In3O3N (R-3m), (11-23) surface / DFT (r2SCAN) (remark: about 0.3 eV less on a face of like energy) / EA (semi-local DFT): 5.20 eV / ionization potential (semilocal DFT): 5.81 eV
chalcopyrite CuGaS₂ (I-42d), (110) surface, against: water / HSE06, as a correction to r2SCAN+rVV10 / HSE06 ionization potential: 6.00 eV / depth of the HSE06 conduction band minimum below the vacuum level: 3.80 eV
HfZr₂C₂ (C2/c), (11-1) surface / DFT (r2SCAN) / surface formation energy: 2.13 J m-2
Ca₃BiAs (Pmmn) / r2SCAN+rVV10 / net magnetic moment μ: 0.00 μ_B/atom
K₂Te₂O₅ (P2₁/c) / r2SCAN (on a learned potential's structures, which DFT didn't relax again where its forces were small, with any size correction from that potential's own relaxations) / E_m (Cu_i, lowest-barrier path): 0.204 eV
TbCuO₂ (R-3m) / DFT (r2SCAN) / bulk modulus B: 130 GPa
beta-Ca₂SiO₄ (P2₁/c) / DFT (r2SCAN) / hole polaron level depth (ε_pol − E_VBM): 2.79 eV / hole self-trapping energy: 1.174 eV
NpTi₂O₆ (C2/m) / hybrid DFT (HSE06) / computed direct band gap: 3.44 eV / computed band gap including spin-orbit coupling: 3.36 eV
TeS₄O₁₄ (P2₁/c), (11-1) surface / r2SCAN+rVV10 / ionization potential: 9.28 eV
CaY₂S₄ (Pnma) / a fit to the RPA's screening (on r2SCAN's bands) / inverse screening length μ: 1.27 Å⁻¹
hcp Mg (P6₃/mmc), (0001) surface / DFT (r2SCAN) / work function Φ: 3.81 eV; vs measured: work function = 3.84 eV (hcp, (0001) face)
rhombohedral Al₄C₃ / DFT (r2SCAN) / mass per unit volume: 2.98 g/cc / energy relative to competing phases: -220 meV/atom / cohesive energy: 5.54 eV/atom; vs measured: density = 2.95 g/cm³ (D71)
Sc₂Pd₅Ge₃ (Cmc2₁), (041) surface / DFT (r2SCAN) / surface formation energy: 1.32 J m-2
Li2Mg3Si2 (P2/m) / DFT (r2SCAN) / bulk modulus B: 51 GPa
Te₂O₃F₂ (P-1) / r2SCAN+D4 / atomic volume: 14.4 Å³/atom
K2MgTe2 (Ibam), no spin / DFT (r2SCAN) / atomic volume: 37.9 Å³/atom
Ho₃TaO₇ (C222₁), (011) surface / band alignment (HSE06, as a correction to r2SCAN) (remark: 4f levels left out) / ΔE_c relative to InP (HSE06): 2.04 eV / HSE06 VBO for holes coming from InP: 1.72 eV / HSE06 limiting barrier height from InP at the most stable surface: 1.72 eV
SrAg₉Zn₂ (I4₁/amd) / DFT-PBEsol / elastic shear modulus: 27 GPa / E-modulus: 73 GPa
Ag₂MgSiTe₄ (I-4) / hybrid DFT (HSE06) / computed direct band gap: 1.80 eV / computed band gap including spin-orbit coupling: 1.58 eV / mass per unit volume: 5.14 g/cc / energy relative to competing phases: -6 meV/atom
Zn3MoN4 (Pmn21), (010) surface / r2SCAN+rVV10 / EA (semi-local DFT): 3.27 eV / ionization potential (semilocal DFT): 5.73 eV
Ir₃Ge₄ (C2/m), (310) surface / DFT (r2SCAN) / surface formation energy: 1.35 J m-2
AgCdAlTe₃ (P-4), neutral Ag vacancy, Ag-rich / r2SCAN+rVV10 / E_f: 0.59 eV
VF₄ (P2₁/c) / DFT (r2SCAN) / net magnetic moment μ: 0.00 μ_B/atom
ThSiTe (I4/mmm) / r2SCAN+rVV10 / computed band gap: 0.00 eV
Li6Ag5Cd (C2/m) / DFT (r2SCAN) / atomic volume: 16.0 Å³/atom
Zr5O2 (C2/c) / DFT (r2SCAN) / elastic shear modulus: 78 GPa / E-modulus: 200 GPa
TiSn3O8 (Immm) / hybrid DFT (HSE06) / computed direct band gap: 3.83 eV / computed band gap including spin-orbit coupling: 3.83 eV / mass per unit volume: 6.35 g/cc / energy relative to competing phases: 32 meV/atom
Pb3SiO5 (P21) / DFT (r2SCAN) / mass per unit volume: 8.19 g/cc / energy relative to competing phases: 5 meV/atom / cohesive energy: 4.90 eV/atom
Al₂TeS₂ (I4₁md) / r2SCAN+rVV10 / E_b (hydrogenic donor): 125.6 meV / donor Bohr radius: 7.8 Å / static relative permittivity ε_r screening a point charge: 7.5
Sr3GeO (Pnma) / hybrid DFT (HSE06) / net magnetic moment μ: 0.00 μ_B/atom
LaScTe₃ (Pnma) / hybrid DFT (HSE06) / computed direct band gap: 0.23 eV / mass per unit volume: 6.23 g/cc / energy relative to competing phases: 36 meV/atom
zinc-blende BeTe, (110) surface / HSE06, as a correction to r2SCAN+rVV10 / HSE06 ionization potential: 5.56 eV / depth of the HSE06 conduction band minimum below the vacuum level: 3.03 eV